Q: What does HSE06 hybrid DFT give for Ga<sub>5</sub>N<sub>4</sub>Sb [No. 44] (lattice parameters set to Ga<sub>5</sub>N<sub>4</sub>As values)?
A: The density of states within about 0.2 eV of the Fermi level is 0.071 states/eV per atom.

Q: What does r2SCAN meta-GGA give for Na<sub>5</sub>CuSb<sub>2</sub> [No. 166] (remark: without LO-TO splitting)?
A: The highest zone-center phonon frequency is 258 cm-1.

Q: What does r2SCAN meta-GGA give for vacancy-ordered double perovskite Rb<sub>2</sub>TiCl<sub>6</sub> [No. 225]?
A: The static dielectric constant is 6.9.

Task: estimate the r²SCAN+rVV10 result for Sn3O4 [P21/c] (-1% uniaxial strain along [001]).
Answer: lattice constant a 8.169 Å, lattice constant b 4.878 Å, lattice constant c 5.691 Å, density 6.180 g/cm³, mean distance to the nearest neighbour 2.063 Å and shortest distance from O to its first shell of neighbours 2.058 Å

Task: estimate the PET-OMAD-S (machine-learned potential) result for PtPdAl<sub>2</sub> [No. 225].
Answer: longitudinal speed of sound in a polycrystal 4.701 km/s, transverse speed of sound in a polycrystal 2.085 km/s and elastic Debye temperature 289.5 K

Q: What does HSE12s give for spinel Ni<sub>2</sub>GeO<sub>4</sub>?
A: The net magnetic moment is 0.57 μB/atom.

Task: estimate the r2SCAN meta-GGA result for TiFe<sub>2</sub>Co<sub>2</sub>Au [No. 44] (remark: doubtful).
Answer: net magnetic moment 1.21 μB/atom

Q: What does DD-RSH-CAM give for pyrite-type SiN<sub>2</sub> (+1.5% strain along the [110] axis, no transverse cell relaxation)?
A: The computed band gap is 7.35 eV.

Task: estimate the r2SCAN meta-GGA result for stannite-type Cu2HgSnTe4 (+1.5% (001) biaxial strain).
Answer: strain normal to the (001) plane -1.839 %

Experiment gives Ar (Fm-3m) at ambient pressure a band gap of 14.15 eV.
Q: What does HSE06+D3 give for Ar [No. 194] (pressurized to 3 GPa)?
A: The computed band gap is 10.74 eV.

Task: estimate the PET-OMat-S (machine-learned potential) result for AlCoB [No. 129].
Answer: lowest optical phonon at the zone centre (negative if imaginary) 187.9 cm⁻¹

Task: estimate the HSE06 hybrid DFT result for ordered MgTe<sub>0.25</sub>Se<sub>0.75</sub> [No. 221] (+1% (111) biaxial strain) (remark: without LO-TO splitting).
Answer: highest zone-center phonon frequency 263 cm-1